First-principles data

In experiments on unstrained MgCO3 (R-3c), the volume is 9.30 Å³/atom (diffraction). Calculations on magnesite (MgCO<sub>3</sub>) (+3.6% uniaxial strain along [11-20]) with PBE+D3 yield a mean atomic volume of 9.9 Å^3/atom.